Simulation summary

Formula	Symmetry	Case	Method	Remark	Computed bandgap [eV]	experimental value
NiPtGe2(100) surface	Pmn2_1, no. 31	3.6 Å thick layer	DFT (PBE)	-	0.0	-
ordered Hg0.8Zn0.2Te(11-20) surface	R3m, no. 160	6.8 Å thick layer	DFT (LDA)	-	1.0	-
ordered Cs0.5Rb0.5(010) surface	P2_1/m, no. 11	8.4 Å thick layer	DFT (PBE)	-	0.0	-
half-Heusler FeNbSb(110) surface	-	16.8 Å thick layer	DFT (r2SCAN)	doubtful	0.0	bulk FeNbSb (F-43m): band gap = 0.41 eV (room-temperature FTIR reflectance)
Ga2AlP3	I-4m2	(100) surface, 3.9 Å film	HSE06@PBE	-	2.8	-
tetragonal VLaO4(110) surface	I4_1/amd, no. 141	7.9 Å thick layer	DFT (LDA)	-	2.8	VLaO4 (P21/c): optical gap = 3.4 eV (roughly, from a Tauc plot that assumes an indirect gap, at room temperature, by diffuse reflectance, on a polycrystal)
2H-InCuO2(11-20) surface	-	6.6 Å thick layer	r2SCAN+D3(BJ)	-	0.6	-
TaBi2SbO8	Cm, no. 8	-	mBJ	-	3.7	-